r2SCAN+D3(BJ) gives monoclinic ZrTiTe<sub>4</sub> [#10] (under biaxial strain of +1.2% in the (100) plane) a lattice parameter a of 6.555 angstrom, a lattice constant b of 3.934 angstrom, a cell parameter along the c axis of 6.818 angstrom, a D<sub>calc</sub> of 6.134 g cm⁻³, an average nearest-neighbour interatomic distance of 2.814 angstrom and a minimum first-shell coordination distance d<sub>min</sub> of Zr of 2.884 angstrom. Experimentally, ZrTiTe4 (P2/m) has c = 6.55 Å (X-ray diffraction, on the paper's own axes).